First-principles data

PET-OMat-S (machine-learned potential) predicts that SiGe3 in I-42d has an average volume per atom of 22.9 A^3/atom.
PET-OMat-S+D3(BJ) (machine-learned potential) gives Ca1 Ga1 Ir1 Ti1 in F-43m, no. 216 an average volume per atom of 16.2 A^3/atom.
Measurements on NpO2 (Fm-3m) find a volume of 13.37 Å³/atom (diffraction). PBEsol gives fluorite NpO2 an average volume per atom of 12.6 A^3/atom.
Experimentally, V2O3 (R-3c) has a volume of 9.86 Å³/atom (diffraction). CHGNet 0.3.0 (machine-learned potential) predicts that rhombohedral V2O3 has an average volume per atom of 10.8 A^3/atom.